According to HSE06, HgSb2SeSCl2 (Cm, monoclinic) has a computed minimum direct band gap of 1.236 eV and a median energy of optical transitions of 3.949 eV. At the r²SCAN0+SOC level, Ta4Os2NiPdSn4 (I-4, tetragonal) (+3% isotropic strain within the (001) plane) shows a computed minimum direct band gap of 1.926 eV. According to PBE0, bromoform (CHBr3) (P6_3, hexagonal) (at 2 gigapascals) has a computed minimum direct band gap of 5.744 eV. According to HSE06+D3, InGa7Te2Se6 (P3m1) (+1.6% biaxial strain in the (0001) plane) has a computed minimum direct band gap of 0.832 eV, an energy relative to the unstrained structure of 4.060 meV per atom and an average in-plane stress (tensile positive) of 1.482 GPa. According to r2SCAN, Zr2N2Te (Immm) (+3% biaxial strain in the (001) plane) has a computed minimum direct band gap of 0.754 eV. At the HSE06 level, La3Cu3Sb4 (I-43d, cubic) (+0.75% isotropic strain within the (110) plane) shows a computed minimum direct band gap of 0.540 eV and a median energy of optical transitions of 2.605 eV. According to HSE06, MgHg3S2Se2 (Fmm2, orthorhombic) has a computed minimum direct band gap of 0.999 eV. According to LAK, cubic SrTiO3 (Pm-3m) (+3% shear strain between [001] and [110]) has a computed minimum direct band gap of 2.686 eV. In experiments on unstrained SrTiO3 (cubic perovskite, Pm-3m), the smallest direct gap is 3.75 eV (Γ-Γ). At the evGW0@PBEsol level, AsCl3 (R-3, rhombohedral) (at 6 gigapascals) shows a computed minimum direct band gap of 5.112 eV. At the HSE06 level, In4Hf2PbO12 (P1, triclinic) shows a computed minimum direct band gap of 2.982 eV. At the HSE06 level, Zr27O49 (P3m1, trigonal) (+0.8% isotropic strain within the (11-20) plane) shows a computed minimum direct band gap of 0.756 eV. At the HSE06 level, Pb6CdSnSe8 (P2/m, monoclinic) (ε_[100] = -1%, uniaxial) shows a computed minimum direct band gap of 0.472 eV, an energy relative to the unstrained structure of 0.522 meV per atom and an axial stress under uniaxial loading (tensile positive) of -0.561 GPa. At the DSH level, orthorhombic tridymite (SiO2) (C222_1, orthorhombic) (+2.4% isotropic strain within the (010) plane) shows a computed minimum direct band gap of 10.63 eV. When unstrained SiO2 (P42/mnm) is measured, the optical gap is 8.75 eV (single crystal, 290 K, optical absorption threshold). According to PBEsol, Ga4AlP5 (R3m, rhombohedral) has a computed minimum direct band gap of 1.739 eV. At the M11 level, Na2Se (Pn-3m, cubic) shows a computed minimum direct band gap of 6.537 eV. At the PBEsol level, Mg2MoO5 (Cmcm, orthorhombic) (at 15 gigapascals) shows a computed minimum direct band gap of 2.069 eV. According to AK13, CsCu2P (I4_1/amd, tetragonal) (at 2 gigapascals) has a computed minimum direct band gap of 1.909 eV. According to HSE06, KNaPH (P3m1) (+3% uniaxial strain along [11-20]) has a computed minimum direct band gap of 2.052 eV, a hole conductivity effective mass (directional harmonic mean) of 1.103 mₑ, an energy relative to the unstrained structure of 2.263 meV per atom and an axial stress under uniaxial loading (tensile positive) of 1.090 GPa. According to DD-r²SCANH, C22H24S2 (P-1, triclinic) has a computed minimum direct band gap of 4.826 eV. At the HSE06 level, AgCdGaTe2Se (Cc) (+3% biaxial strain in the (100) plane, other dimensions held) shows a computed minimum direct band gap of 0.844 eV and an average in-plane stress (tensile positive) of 2.816 GPa. At the HSE06 level, AgCu2SbTe4 (I-42m) (remark: doubtful) shows a computed minimum direct band gap of 0.366 eV. According to WC, NaPbRhH6 (F-43m) has a computed minimum direct band gap of 1.727 eV. At the r2SCAN level, Pb5ZnSe6 (C2/m, monoclinic) shows a computed minimum direct band gap of 1.217 eV. According to B3LYP, As4S3Te3 (Cm, monoclinic) has a computed minimum direct band gap of 1.354 eV. According to HSE06, CaV2O6 (C2/m, monoclinic) (-2.4% isotropic strain within the (001) plane) has a computed minimum direct band gap of 4.644 eV, an energy relative to the unstrained structure of 5.407 meV per atom and an average in-plane stress (tensile positive) of -2.092 GPa. At the HSE06+D3(BJ) level, BiInS3 (Cmc2_1, orthorhombic) shows a computed minimum direct band gap of 2.467 eV and a median energy of optical transitions of 5.004 eV. Experiment gives BiInS3 (Pnma) a band gap of 1.3 eV (film, 500 nm, optical absorption). At the HSE06 level, TiO2 (P6_3/mmc, hexagonal) shows a computed minimum direct band gap of 4.998 eV. In the lab, TiO2 (anatase, I41/amd) shows a smallest direct gap of 3.5 eV. According to HSE06, YGaI2Cl2 (P-1, triclinic) (+2% isotropic strain within the (001) plane) has a computed minimum direct band gap of 2.618 eV. At the HSE06 level, layered hexagonal MgMoN2 shows a computed minimum direct band gap of 2.457 eV and a hole conductivity effective mass (directional harmonic mean) of 0.410 mₑ. According to HISS, C8H7NS2 (P2_1, monoclinic) has a computed minimum direct band gap of 2.857 eV. According to PBE0, W3MoO12 (I4mm) has a computed minimum direct band gap of 2.141 eV and a median energy of optical transitions of 6.636 eV. At the HSE06+D3(BJ) level, C4H5BrN2O (P-1, triclinic) (at 1 gigapascals) shows a computed minimum direct band gap of 5.044 eV and a hole conductivity effective mass (directional harmonic mean) of 2.586 mₑ.